Q: What does LAK give for rock salt HfC?
A: The formation energy is -1.0 eV/atom.
In the lab, HfC (Fm-3m) shows a formation enthalpy of -230.3 kJ/mol (B1, 298 K).

Q: What does RPBE give for K<sub>3</sub>Nb<sub>2</sub>AsSe<sub>11</sub> in Cc (remark: it relaxed far from the starting structure)?
A: The formation energy is -0.7 eV/atom.

Q: What does PBEsol give for CsSmCdSe<sub>3</sub> in Cmcm?
A: The formation energy is -1.4 eV/atom.

Task: estimate the HSE06 result for La3Te4 in I-43d.
Answer: formation energy -1.8 eV/atom

Task: estimate the HSE06+D3 result for B1 RbCl.
Answer: formation energy -2.2 eV/atom
When it is measured, the formation enthalpy is -435.4 kJ/mol (B1, 298.15 K).

Task: estimate the HSEsol result for β-CdP<sub>2</sub> in P4<sub>3</sub>2<sub>1</sub>2.
Answer: formation energy -0.2 eV/atom

Task: estimate the vdW-DF2 result for BaSO4 in Pnma.
Answer: formation energy -2.3 eV/atom
When it is measured, the formation enthalpy is -1473.2 kJ/mol (298 K).

Task: estimate the PBE0 result for BiSeI in Pnma.
Answer: formation energy -0.5 eV/atom
As measured, it has a formation enthalpy of -102.7 kJ/mol, or -0.3548 eV/atom (powder, 298 K, EMF of concentration cells).

Task: estimate the B3LYP result for scheelite-type CaWO<sub>4</sub>.
Answer: formation energy -2.9 eV/atom
Experimentally, it has a formation enthalpy of -2.8419 eV/atom (scheelite, 298.15 K).

Task: estimate the vdW-DF3-opt2 result for BaLa<sub>2</sub>In<sub>2</sub>S<sub>7</sub> in Pbam.
Answer: formation energy -1.7 eV/atom

Task: estimate the SCAN result for Pd2Al in Pnma.
Answer: formation energy -0.9 eV/atom

Q: What does revPBE give for tetragonal TlInSe<sub>2</sub>?
A: The formation energy is -0.5 eV/atom.

Task: estimate the MS2 result for La2O2(SO4) in C2/c.
Answer: formation energy -2.8 eV/atom

Q: What does optB86b-vdW give for Na<sub>2</sub>SO<sub>3</sub> in P-3?
A: The formation energy is -1.8 eV/atom.
Experiment gives Na2SO3 (P-3) a formation enthalpy of -1100.8 kJ/mol, or -1.9015 eV/atom (298 K).

Q: What does optB88-vdW give for BaGa<sub>4</sub>Se<sub>7</sub> in Pc?
A: The formation energy is -0.9 eV/atom.

Q: What does vdW-DF3-opt2 give for PbBi2S4 in Pnma?
A: The formation energy is -0.5 eV/atom.

Q: What does r2SCAN+D3 give for Re<sub>4</sub>Si<sub>7</sub> in Cm?
A: The formation energy is -0.5 eV/atom.

Task: estimate the optB88-vdW result for zinc blende MnS.
Answer: formation energy -0.7 eV/atom
In experiments on it, the formation enthalpy is -1.03 eV/atom (β, sphalerite, 298 K).

Task: estimate the RPBE result for HfAu<sub>2</sub> in I4/mmm.
Answer: formation energy -0.5 eV/atom

Q: What does optB88-vdW give for monoclinic NiWO<sub>4</sub>?
A: The formation energy is -1.9 eV/atom.
Measurements on it find a formation enthalpy of -270.9 kcal/mol (298 K).

Task: estimate the PBE0 result for scheelite-type KIO<sub>4</sub>.
Answer: formation energy -0.6 eV/atom
In the lab, it shows a formation enthalpy of -467.2 kJ/mol (298 K).

Task: estimate the rVV10 result for OsTe2 in Pa-3.
Answer: formation energy 0.0 eV/atom

Q: What does r2SCAN0 give for LiMnPO4 in Pnma?
A: The formation energy is -2.6 eV/atom.

Task: estimate the r2SCAN+D4 result for CaMgSi<sub>2</sub>O<sub>6</sub> diopside.
Answer: formation energy -3.2 eV/atom
In experiments on it, the formation enthalpy is -3200.6 kJ/mol (diopside, 298 K).